DFT results

| Compound | Space group | Method | Cell volume per atom [Å³ per atom] | observed |
|---|---|---|---|---|
| Fe2F7 | Imma | PBE+U | 15.9 | - |
| lithium hexafluororhodate(IV) | P42/mnm | DFT (r2SCAN) | 10.7 | volume 10.83 Å³/atom (diffraction) |
| hexagonal zinc telluride | P63mc | DFT (PBE) | 29.5 | volume 27.59 Å³/atom (diffraction) |
| GaNi2V | Fm-3m | DFT (r2SCAN) | 11.8 | volume 12.23 Å³/atom (diffraction) |